BiSbTe₃, two-dimensional crystal by HSE06@PBE => computed E_g^dir 1.391 eV
monoclinic PdRu₃Ge₂Si₂ [Pm, monoclinic] by GGA-PBE => ρ 8.659 g/cm3, average nearest-neighbor distance ⟨d_NN⟩ 2.457 Å, lattice constant a 5.826 Å, b-axis lattice constant 3.081 Å, c-axis lattice parameter 6.529 Å, cell angle beta (conventional cell) 90.96 degrees
M'-type YTaO₄, under an applied pressure of 7.5 GPa by PBE0@PBE => computed band gap E_g 6.63 eV [experimental value: YTaO4 (P2/c): optical gap = 5.1 eV (at an unstated temperature, from absorption and luminescence, on a powder)]
orthorhombic Fe₃Co₃Ni₂ [Pmmm, orthorhombic] by PET-OMat-S (machine-learned potential) => cell volume per atom 11.2 Å3/atom
Sn5S2Se3 [C2/m], on the lattice of Ge5S2Se3 by GGA-PBE => computed band gap E_g 0.00 eV
tetragonal CaCdF₄ [P4/nmm, tetragonal] by PBE+D3(BJ) => heat of formation -2.87 eV/atom
RuCoSn2 [P21], -0.5% biaxial strain in the (010) plane by GGA-PBE => longest Ru–X distance (X = first-shell neighbor) 3.214 Å, out-of-plane strain normal to (010) 0.464 %
Zr5Nb3 [Pm], on the lattice of Ti5Nb3 by LDA => density of states N(E) averaged over approximately E_F ± 0.2 eV 1.021 states/eV per atom